Simulation summary

Crystal & Symmetry & System & Method & Remark & Theoretical band gap E_g [eV] & experiment \\
\hline
ordered Na0.75Li0.25Br & #221 & - & r2SCANh & - & 5.79 & - \\
zincite (ZnO) & - & +1% uniaxial strain parallel to [0001] & GW (G0W0 from PBE) & - & 1.80 & unstrained ZnO (P63mc): band gap = 3.2 eV (bulk) \\
alpha-MgH2 & P42/mnm & - & GW (G0W0 from LDA) & - & 5.43 & - \\
hexagonal NbB2 & - & ε_biax = +2% in the (11-20) plane & r2SCAN & - & 0.00 & unstrained NbB2 (P6/mmm): band gap = 0 eV (a metal, no gap) \\
BaAlGeH & #156 & +1.6% uniaxial strain parallel to [0001] & PBE0@PBE & doubtful: the step to a band edge, which was taken from another method's bands, may not hold here & 1.71 & - \\
wurtzite MgTe & - & - & HSE06@PBE & - & 3.28 & band gap = 3.49 eV (β, wurtzite, direct) \\
InGaAsSb & P4mm & - & r2SCAN+D3(BJ) & - & 0.00 & - \\
half-Heusler TiPtGe & #216 & - & r2SCAN+rVV10 & - & 1.10 & - \\
wurtzite AlN & #186 & -1.2% uniaxial strain parallel to [1-100] & PBEsol & - & 4.16 & unstrained AlN (wurtzite, P63mc): band gap = 6.2 eV (298 K) \\
HgBe2S3 & #156 & - & WC & - & 1.05 & - \\
BN & #216 & -3% biaxial strain parallel to (110), zero out-of-plane strain & HSE06@PBE & - & 5.60 & unstrained BN (zinc blende, F-43m): band gap = 6.1 eV (indirect) \\
WNb2 & #164 & - & LDA & - & 0.00 & - \\